formula, space group, functional, cell volume per atom [Å³ per atom], measured
GaAg2LaS4, I-42m, HSE06, 21.8, -
In2Ag, P-3m1, GGA-PBEsol, 21.8, In2Ag (I4/mcm): volume = 22.17 Å³/atom (diffraction)
ScThN2, R-3m, r²SCAN, 14.4, -
Ga2AlSb3, Imm2, r²SCAN, 29.1, -
RbCsPo2O5, Amm2, r²SCAN, 20.6, -
kotulskite (PdTe), -, GGA-PBE, 22.1, volume = 21.17 Å³/atom (diffraction)
CsSb4O6Cl, P6/mmm, r2SCAN+rVV10, 22.6, -
WNaO3F, P2_1, r2SCAN+rVV10, 12.7, -
LuOBr, P4/nmm, optB86b-vdW, 19.6, "volume = 19.73 Å³/atom (293 K, diffraction)"
NiCuSmCaO6, R3, r²SCAN, 10.5, -
Sr2GeO4, Fddd, r²SCAN, 16.0, -
PdKCsSe2, Pmmn, r2SCAN+rVV10, 29.0, -
Re2Sb4O13, P21/c, r2SCAN+rVV10, 16.1, "Re2Sb4O13 (P-1): volume = 15.76 Å³/atom (295 K, diffraction)"
GaPtRh3Si3, R3, GGA-PBE, 13.8, -
Li2ZnMo2N4, R-3m, r²SCAN, 10.9, -
NiLaP, P6_3/mmc, r²SCAN, 19.2, -
NbTiSrKO6, F-43m, r2SCAN+rVV10, 12.3, -
Ta3Sr2RbO10, P4/mmm, HSE06, 14.8, -
BaB2H8, Fm-3m, r²SCAN, 9.5, -
BaHI, P4/nmm, rev-vdW-DF2, 28.2, volume = 30.56 Å³/atom (diffraction)
Ra3Mg2Hg, P4/mmm, GGA-PBEsol, 40.5, -
ScAu3Br6, P312, r²SCAN, 29.8, -
FeCuTmBaO5, P4mm, r²SCAN, 12.6, -
Ni3PbBiS2, R-3m, r²SCAN, 18.0, -